Crystal, Symmetry, Case, expt., Theory, Remark, Computed band gap E_g [eV]
zircon-type scandium phosphate, "I4_1/amd, no. 141", -, "optical gap 7.5 eV (powder, exciton peak in VUV luminescence excitation spectrum)", GGA-PBEsol, -, 4.71
CsSbS2, P21/c, -, -, r2SCAN+D4, -, 2.20
bismuth zinc oxyborate, "Pba2, no. 32", -, Bi2ZnB2O7 (phase not stated): band gap 3.03 eV, r2SCAN+D4, -, 2.96
triclinic copper tungstate, -, -, band gap 2.25 eV, GGA-PBE, -, 0.76
potassium triniobate, "Cmcm, no. 63", single point on the r2SCAN geometry, "optical gap 3.06 eV (solid-state synthesis, photocatalyst powder)", G0W0 from HSE06, -, 5.00
T′-neodymium cuprate, "I4/mmm, no. 139", -, -, PBE0, 4f levels left out, 3.09
P1 Rb1 Se6, "Pca2_1, no. 29", at the r2SCAN+rVV10 geometry, -, LC-ωPBE, -, 7.33
YAG (Y3Al5O12), Ia-3d, -, "optical gap 6.2 eV (garnet, approximate, ultraviolet absorption)", r2SCAN0, -, 7.39
ZnSc2S4 thiospinel, -, single point on the r2SCAN geometry, "band gap 2.07 eV (powder, diffuse reflectance)", G0W0 from r2SCAN, -, 2.13
lead fluoride, "Fm-3m, no. 225", -, "band gap 5.0 eV (CaF2 type, approximate)", BLYP, -, 4.48
Ge1 Mg2 Se4, "Pnma, no. 62", single point on the r2SCAN geometry, "band gap 2.02 eV (orthorhombic, single crystal)", LC-ωPBE, -, 7.09
MoF5, C2/m, -, -, PBE0, it relaxed far from the starting structure, 3.36
barium chromate, "Pnma, no. 62", -, "band gap 2.63 eV (powder, UV-visible diffuse reflectance)", HSE06+D3, -, 4.56
O21 Pb4 Se6 V2, "Fdd2, no. 43", -, -, vdW-DF2, -, 2.19
chalcopyrite copper iron sulfide, -, -, band gap 0.53 eV (chalcopyrite), HSEsol, -, 1.51
spinel cadmium indium sulfide, -, single point on the r2SCAN geometry, band gap 2.3 eV (spinel), GLLB-SC, -, 2.50
A15 V3Sn, -, -, "band gap 0 eV (a metal, no gap)", B3LYP, -, 0.48
Ba2SmInTe5, Cmc21, on the r2SCAN+rVV10 structure, -, HSE, 4f levels left out, 1.34
BaMn2P2, I4/mmm, -, -, LDA, -, 0.00
cobalt triantimonide skutterudite, -, -, "band gap 0.04 eV (skutterudite, p-type, low-temperature quantum oscillations, Shubnikov-de Haas)", B3LYP, -, 0.79
Cs2ZnGe3Te8, P212121, -, band gap 1.07 eV (orthorhombic), HSE06+D3, -, 1.10
double perovskite Ba2MgWO6, Fm-3m, on the r2SCAN structure, -, G0W0 from r2SCAN, -, 4.78
Cu1 Nb3 O8, "P2_1/c, no. 14", single point on the r2SCAN geometry, band gap 1.3 eV (300 K), mTASK, -, 0.94
antifluorite sodium telluride, -, -, -, r2SCAN+rVV10, -, 2.64